crystal & symmetry & theory & remark & E_form [eV/atom] & experiment \\
\hline
B11 TiAu & #129 & hybrid DFT (HSE06) & doubtful: it includes the strain energy of another functional's geometry & -0.43 & - \\
Zn₂TiO₄ (zinc orthotitanate) & #164 & MACE-MPA-0 (machine-learned potential) & - & -2.10 & Zn2TiO4 (Fd-3m): formation enthalpy -1650 kJ/mol, or -2.443 eV/atom (298 K, experimental value quoted from Kubaschewski's tables) \\
Ag2ZnGeTe4 & I-42m & MACE-MPA-0 (machine-learned potential) & - & -0.19 & - \\
Zr2PtAu & P4/mmm & hybrid DFT (HSE06) & doubtful: it includes the strain energy of another functional's geometry & -0.70 & - \\
Be5Ti & P6/mmm & hybrid DFT (HSE06) & - & -0.21 & - \\
HfTaN & #31 & hybrid DFT (HSE06) & - & -1.18 & - \\
Sr₂LuPO₆ & #225 & DFT (r2SCAN) & - & -3.09 & - \\
TaGe & I41md & DFT (r2SCAN) & - & -0.02 & - \\
Al₄SnSiSe₂ & #82 & PET-OMat-S (machine-learned potential) & - & -0.25 & - \\
Sn4GeTe5 & R-3m & DFT-LDA & - & -0.25 & - \\
Hg₂Mn₂S₃Te & #6 & DFT (PBEsol) & - & -0.18 & - \\
Zr₂TiSnS₆Se₂ & #8 & PET-OMAD-S (machine-learned potential) & doubtful: it includes the strain energy of another functional's geometry & -1.17 & - \\